Simulation summary

1. AlIn2GaS6 (R3): PBE+D3 effective mass of electrons 0.11 mₑ
2. ZnZrI6 (R3), +4.5% shear strain between [11-20] and [1-100]: PBE+D3(BJ) calculated E_gap 1.34 eV
3. ordered In0.5Al0.5N (Cm, monoclinic): GGA-PBEsol atomic volume 12.8 Å3/atom
4. B2NSb (Cmm2, orthorhombic): PBE+D3(BJ) atomic volume 14.9 Å3/atom
5. RbInS2 (I-42d, tetragonal), pressurized to 4.5 GPa: MACE-MPA-0 (machine-learned potential) atomic volume 27.2 Å3/atom [lab value: RbInS2 (C2/c) at ambient pressure: volume 29.33 Å³/atom (diffraction)]
6. ordered CuIn0.75Al0.25O2 (P2/m, monoclinic): PET-OMAD-S (machine-learned potential) atomic volume 12.7 Å3/atom
7. L12 trinickel silicide: GGA-PBE length of lattice vector a 3.505 Å, crystal density 7.871 g/cm^3, mean nearest-neighbour distance 2.479 Å [lab value: a = 3.507 Å (Cu3Au type), density 7.905 g/cm³ (Cu3Au type)]
8. rock-salt gallium phosphide (Fm-3m, cubic): GGA-PBE crystal density 4.867 g/cm^3, mean nearest-neighbour distance 2.580 Å, length of lattice vector a 5.160 Å, d_min(Ga–any atom) 2.580 Å [lab value: GaP (cubic, F-43m): density 4.138 g/cm³ (300 K)]
9. ZnGePAs (P3m1, trigonal): GGA-PBEsol atomic volume 21.2 Å3/atom
10. TaMoS4, freestanding sheet, biaxially strained in plane by +3%: GGA-PBEsol electronic density of states near the Fermi level (within about 0.2 eV) 0.394 states/eV per atom, E(ε) − E(0) 25.92 meV atom⁻¹, average in-plane stress (tensile positive) 4.403 N/m
11. monoclinic sodium carbonate, +1.5% (001) biaxial strain: GGA-PBE length of lattice vector a 9.093 Å, unit cell dimension b 5.420 Å, unit-cell parameter c 6.062 Å, crystal density 2.413 g/cm^3, mean nearest-neighbour distance 1.695 Å, shortest O–neighbor distance in the first coordination shell 1.302 Å [lab value: Na2CO3 (C2/m): a = 8.92, b = 5.245, c = 6.05 Å (single crystal, 295 K, single-crystal X-ray diffraction, on the paper's own axes); unstrained Na2CO3 (monoclinic, C2/m): density 2.532 g/cm³]
12. ordered In0.75Ga0.25Bi (Pmm2, orthorhombic), -2.4% (100) biaxial strain: GGA-PBEsol atomic volume 27.8 Å3/atom